## CdAg₂GeTe₃Se [Cm, #8]
hybrid DFT (HSE06) results
valence band complexity factor Nv*K* from HSE06: 1.0
HSE06 hole effective mass along the lightest direction: 0.17 mₑ
HSE06-calculated hole mass mh along the highest-mass direction: 1.25 mₑ
min[E_VB1(k) − E_VB2(k)] for the top two valence bands near the VBM (HSE06): 0.07 eV
assured hole complexity factor calculated with the HSE06 hybrid functional: 1.0
assured hole density-of-states effective mass (HSE06): 0.35 mₑ

## Ta₂HfSe₆ [C2/m, #12]
r²SCAN+D4 results
calculated bandgap energy: 0.0 eV

## Fe₁₇Gd₂C₃ [R-3m, #166]
DFT (r2SCAN) results
calculated bandgap energy: 0.0 eV

## Ca₂SrF₆ [I4/mmm, #139]
r²SCAN+rVV10 results
atomic volume: 14 Å³/atom

## CdIn4Sb4S [R3m], neutral S vacancy
r²SCAN+rVV10 results
ΔM_tot per vacancy: 0.00 μB

## potassium fluorohafnate (K₂HfF₆) [Fm-3m, #225]
DFT (r2SCAN) results
ρ: 4.02 g/cm3
E_compound − E_competing phases: 94 meV per atom
cohesive energy Ec: 5.11 eV/atom
experimental value: K2HfF6 (C2/c): density 4.76 g/cm³

## Mn2Fe3 [C2/c], (311) surface
DFT (r2SCAN) results
surface energy γ: 1.8 J/m2

## SnBaLi₂Te₄ [I-42m, #121]
r²SCAN+rVV10 results
atomic volume: 33 Å³/atom

## Ga₃Sc₅ [P6₃/mcm, #193]
DFT (r2SCAN) results
formation energy: -0.6 eV/atom
experimental value: formation enthalpy -475 kJ/mol, or -0.616 eV per atom (give or take 0.021, by high-temperature direct synthesis calorimetry)

## CdIn2GeN4 [I-42m], (110) surface
DFT (r2SCAN) results
surface energy γ: 1.6 J/m2

## (110)-oriented sodalite-type tetracalcium trialuminate surface
DFT (r2SCAN) results
VBM depth below vacuum: 4.8 eV

## Ni₂YLiGe₂ [Pmc2₁, #26]
DFT (r2SCAN) results
rigidity modulus: 47 GPa
E-modulus: 122 GPa

## AgMg31O32 [P4/mmm]
r²SCAN0 results
remark: the magnetic order is undecided
largest atomic magnetic moment: 0.54 μB
saturation magnetization: 0.02 T

## (210)-oriented CoTiSi surface [Pnma, #62]
DFT (r2SCAN) results
work function: 4.6 eV

## Gd3GaO [Pm-3m]
DFT (r2SCAN) results
formation energy: -1.5 eV/atom

## TaInBa₄O₈ [Cmmm, #65]
DFT (r2SCAN) results
ρ: 6.96 g/cm3
E_compound − E_competing phases: -33 meV per atom
cohesive energy Ec: 5.88 eV/atom

## lithium calcium silicate (Li₂CaSiO₄) [I-42m, #121], (101) surface plane
DFT (r2SCAN) results
surface energy γ: 1.2 J/m2

## Tl₈Ti₈W₇O₄₀SF₈ [C2, #5]
r²SCANh results
atomic volume: 15 Å³/atom

## (112)-oriented Ru₄CaB₄ surface [I4₁/acd, #142]
the study of adsorption in HSE06 (starting from r²SCAN's structures) results
HSE06 adsorption energy of H: -1.032 eV

## Al₃FeZn₂O₈ [R-3m, #166]
DFT (r2SCAN) results
atomic volume: 10 Å³/atom

## ZnNi₆W [Cmmm, #65]
DFT (r2SCAN) results
atomic volume: 11 Å³/atom

## (110)-oriented Ta₅As₄ surface [I4/m, #87]
DFT (r2SCAN) results
surface energy γ: 1.1 J/m2

## GaCu₁₆B₁₅Se₃₂ [I-4, #82]
r²SCANh results
formation energy: -0.2 eV/atom

## BiAgPd₂ [Fm-3m, #225]
DFT (r2SCAN) results
ρ: 12.02 g/cm3
E_compound − E_competing phases: 14 meV per atom
density of states at the Fermi energy: 0.34 per eV per atom

## Hf3ZrO8 [P-1], (11-2) surface
band alignment (HSE06, as a correction to r²SCAN) results
HSE06 CBO vs. InP: 1.84 eV
valence-band discontinuity ΔEv seen by holes from InP (HSE06 hybrid functional): 2.31 eV
limiting band-offset barrier for carriers from InP at the most stable face (HSE06): 1.84 eV

## lanthanum borogermanate (LaGeBO₅) [P3₁, #144], (10-10) surface plane
DFT (r2SCAN) results
surface energy γ: 1.0 J/m2

## CuGe₂N₃ [Cmc2₁, #36]
DFT (r2SCAN) results
formation energy: 0.0 eV/atom

## (211)-oriented In₂GeTe surface [I-42d, #122]
r²SCAN+rVV10 results
surface energy γ: 0.6 J/m2

## AlFe₁₄Ge [Cmmm, #65], element: Fe
DFT (r2SCAN) results
⁵⁷Fe ΔδIS (max − min over sites): 0.15 mm/s
⁵⁷Fe quadrupole splitting: 1.03 mm/s

## SrGeO3 [Pm-3m]
an optimally tuned hybrid (PBE-based, with a spin-orbit correction) results
offset of the lowest direct gap above the band gap, calculated with the optimally tuned hybrid: 0.69 eV

## Ir₄La₈Sr [I4/m, #87]
DFT (r2SCAN) results
atomic volume: 36 Å³/atom

## TiMgN₂ [R-3m, #166]
a search for surface states (r²SCAN) results
calculated intrusion of empty surface bands into the bulk gap: 0.00 eV
calculated energy by which filled surface states extend into the bandgap: 0.00 eV
calculated energy range of the band gap covered by surface states: 0.00 eV